{"formula": "FeCuSn", "sg": "Cmcm", "xc": "DFT (PBEsol)", "magnetization M [Bohr magnetons per atom]": 0.00}
{"formula": "zircon-type ScVO4", "sg": "I41/amd", "case": "-2.4% uniaxial strain along [001]", "experiment": "unstrained ScVO4 (I41/amd): optical gap 3.49 eV (77 K, lowest band of the luminescence excitation spectrum)", "xc": "HSE06 hybrid DFT", "computed band gap Eg [eV]": 4.34}
{"formula": "CoCuO4", "sg": "Cmmm", "xc": "MACE-MPA-0 (machine-learned potential)", "remark": "doubtful: the cell is unstable against strain in DFT", "bulk modulus B0 [GPa]": 154}
{"formula": "F", "sg": "Pbca", "xc": "SCAN+rVV10", "electron effective mass [m₀]": 3.33}
{"formula": "ordered Hf0.5Ti0.5Br3", "sg": "Fm-3m", "xc": "PBEsol+SOC", "remark": "not the ground state", "average DOS within approximately ±0.2 eV of the Fermi level [states/eV per atom]": 0.610, "largest local spin magnetic moment μ_spin [μ_B]": 1.435, "maximum absolute site-resolved orbital moment m_orb [μ_B]": 0.082}
{"formula": "MnFe8Pt2Pd", "sg": "Amm2", "case": "applied [001]–[010] shear of +4.5%", "xc": "HSE06 hybrid DFT", "remark": "not the ground state", "computed band gap Eg [eV]": 0.00}
{"formula": "Ga4NP2As", "sg": "P3m1", "xc": "WC", "ΔHf [eV/atom]": -0.25}
{"formula": "NiGaO3", "sg": "P63/mmc", "xc": "SCAN", "magnetization M [Bohr magnetons per atom]": 0.20}
{"formula": "ordered MgHf0.5Zr0.5IrGa", "sg": "P-4m2", "xc": "PET-OMat-S (machine-learned potential)", "c44 [GPa]": 66.62, "Poisson's ratio νH in the Hill approximation": 0.354, "speed of sound (longitudinal, polycrystalline) [km/s]": 4.195, "transverse sound velocity vt of the polycrystalline aggregate [km/s]": 1.995, "Debye characteristic temperature from elastic data [K]": 258.1}
{"formula": "Zr3Bi2P", "sg": "Cmcm", "xc": "DFT (PBEsol)", "Debye characteristic temperature from elastic data [K]": 316.5}
{"formula": "LaAlH6", "sg": "R-3m", "xc": "DFT (PBEsol)", "bulk modulus B0 [GPa]": 62}
{"formula": "VN2S6", "sg": "R3", "xc": "r2SCAN+D3(BJ)", "average DOS within approximately ±0.2 eV of the Fermi level [states/eV per atom]": 0.393}